Computed values

Formula & Space group & Case & experiment & Theory & Remark & Result \\
\hline
Ni2AgIn2 & - & (0001) film, about 10 Å thick (on the ordered crystal's own axes), with Al for the outermost In & - & PBEsol & - & density of electronic states g(E) within roughly 0.2 eV on either side of the Fermi level 0.618 states/eV per atom \\
Na$_{3}$H$_{2}$I & - & thin (100)-oriented layer, approximately 9 Å thick, indexed in the ordered unit cell, with K on the outermost Na sites & - & LDA & - & E$_{vac}$ − E$_{VBM}$ 4.3 eV \\
HfSn$_{3}$S$_{7}$Te & No. 156 & Sc-on-Hf substitution, sublattice concentration 1/4 & - & HSE06+D3(BJ) & - & substitution energy E$_{sub}$ 0.2 eV \\
Pb2SSe & I41/amd & (110) surface, 10.6 Å film & bulk PbS0.5Se0.5 (alloy, Fm-3m): band gap = 0.33 eV (300 K) & HSE06 & - & theoretical minimum direct band gap 0.529 eV \\
LaAl2Ge2 & P-3m1 & Zn substituting for Al, 1 in 12 & - & PBEsol & - & density of electronic states g(E) within roughly 0.4 eV on either side of the Fermi level 0.352 states/eV per atom \\
SrAu$_{3}$Zn$_{2}$ & No. 191 & Li-on-Zn substitution, Li doping level: 16.7% & - & BEEF-vdW & - & density of electronic states g(E) within roughly 0.4 eV on either side of the Fermi level 0.391 states/eV per atom \\
Ba$_{2}$NiO$_{4}$ & No. 139 & neutral O vacancy defect (next to 1 Ni), cell size N$_{atoms}$ = 35 & - & r2SCAN & - & density of electronic states g(E) within roughly 0.4 eV on either side of the Fermi level 0.504 states/eV per atom \\
Sn3WSe8 & P-3m1 & - & - & r²SCAN+rVV10 & - & density of electronic states g(E) within roughly 0.4 eV on either side of the Fermi level 0.415 states/eV per atom \\
Ti$_{6}$C$_{5}$F & No. 12 & - & - & BEEF-vdW & - & density of electronic states g(E) within roughly 0.4 eV on either side of the Fermi level 0.332 states/eV per atom \\
ZnBi$_{2}$O$_{4}$(010) & No. 12 & 6.8 Å slab & - & r²SCAN+rVV10 & - & theoretical band gap E$_{g}$ 2.6 eV \\
ordered HfSi$_{0.5}$Ge$_{0.5}$ & No. 123 & - & - & MS2 & doubtful: it includes the strain energy of another functional's geometry & ΔE$_{mix}$ vs. Fm$\bar{3}$m HfSi and Fm$\bar{3}$m HfGe 0.086 meV atom⁻¹ \\
RbNdS$_{2}$(11$\bar{2}$0) & No. 166 & 4.1 Å slab & - & PBEsol & - & E$_{vac}$ − E$_{VBM}$ 3.9 eV \\
Sr2PtSn6 & P-3m1 & - & - & PET-MAD-S 1.6 (machine-learned potential) & - & cell volume per atom 27 Å³ per atom \\
Pd2AuSnSb & P3m1 & Pb substituting for Sn, 1 in 6 & - & r²SCAN+rVV10+SOC & - & density of electronic states g(E) within roughly 0.4 eV on either side of the Fermi level 0.378 states/eV per atom \\
Y$_{3}$ScIn$_{4}$(110) & No. 123 & 5.1 Å slab & - & HSE12s & - & density of electronic states g(E) within roughly 0.2 eV on either side of the Fermi level 0.975 states/eV per atom \\
Ta$_{5}$Ru(100) & No. 12 & 9.7 Å slab & - & optB86b-vdW & doubtful: it includes the strain energy of another functional's geometry & surface energy 3.4 J/m2 \\
delta′-NbN & P63/mmc & As substituting for Nb, 1 in 24 & - & PBEsol & - & density of electronic states g(E) within roughly 0.4 eV on either side of the Fermi level 0.227 states/eV per atom \\
PtNiCu$_{2}$Al$_{6}$(010) & No. 8 & 6.2 Å slab & - & HSE06 & doubtful: it includes the strain energy of another functional's geometry & surface energy 1.4 J/m2 \\
InAsO$_{4}$ (indium arsenate) & No. 63 & neutral As vacancy defect, cell size N$_{atoms}$ = 36 & - & PBEsol & doubtful: the cell isn't fully relaxed & total spin moment per cell 1 μ_B; max. atomic spin moment m$_{s}$ 0.273 μ_B \\
Zr$_{6}$MoRh(100) & No. 139 & 11.6 Å slab & - & PBEsol & - & density of electronic states g(E) within roughly 0.2 eV on either side of the Fermi level 1.119 states/eV per atom \\
CrB-type HfAl(110) & - & 6.2 Å slab & - & PBEsol & - & density of electronic states g(E) within roughly 0.2 eV on either side of the Fermi level 1.315 states/eV per atom \\
Al$_{2}$SSe$_{2}$(010) & No. 44 & 11.3 Å slab & - & PBEsol & - & electron affinity χ 4.0 eV \\
tetragonal cesium strontium chloride(100) & - & 15.5 Å slab & - & HSE12s & - & electron affinity χ 1.8 eV \\
Al$_{2}$WO$_{6}$(11$\bar{2}$0) & No. 162 & 9.5 Å slab & - & PBEsol & - & theoretical band gap E$_{g}$ 2.4 eV \\
ordered Ba$_{0.875}$Ca$_{0.125}$ & No. 225 & - & - & HISS & - & density of electronic states g(E) within roughly 0.4 eV on either side of the Fermi level 1.404 states/eV per atom \\
Ag$_{3}$Hg$_{2}$In$_{3}$Te$_{6}$Se$_{2}$ & No. 1 & - & - & HSE06 & - & hole effective mass m$_{h}$* harmonically averaged over directions 0.155 m_e; ΔE$_{mix}$ vs. P$\bar{4}$ Ag$_{3}$Hg$_{2}$In$_{3}$Te$_{8}$ and P$\bar{4}$ Ag$_{3}$Hg$_{2}$In$_{3}$Se$_{8}$ 8.894 meV atom⁻¹ \\
Re$_{3}$Fe$_{3}$AlGa & No. 69 & - & - & PET-OMat-S (machine-learned potential) & - & Hill shear modulus 68.16 GPa; Hill Young's modulus E$_{H}$ 183.0 GPa; maximum zone-centre vibrational frequency of the computational cell 384.1 cm-1; ν$_{H}$ 0.342; longitudinal acoustic velocity (polycrystalline average) 4.743 km/s; speed of sound (shear waves, polycrystal) 2.322 km/s \\
beta-indium monoselenide & No. 194 & atomically thin sheet, 2L & - & r²SCAN+rVV10 & - & E$_{vac}$ − E$_{VBM}$ 5.9 eV \\
In$_{5}$Ga$_{2}$N$_{7}$ & No. 119 & - & - & PBEsol & - & theoretical energy gap between occupied and unoccupied states 0.000 eV \\
HfNb2Se6 & - & Sb substituting for Nb in a sheet, 1 in 6 & - & HISS & - & density of electronic states g(E) within roughly 0.4 eV on either side of the Fermi level 0.254 states/eV per atom \\
Be2Re & - & (10-10) film, about 11 Å thick, with Ga for the outermost Be & - & r2SCAN & - & work function Φ 4.5 eV \\
MgHN & No. 40 & - & - & PET-OMat-S+D3(BJ) (machine-learned potential) & - & heat of formation -0.7 eV/atom \\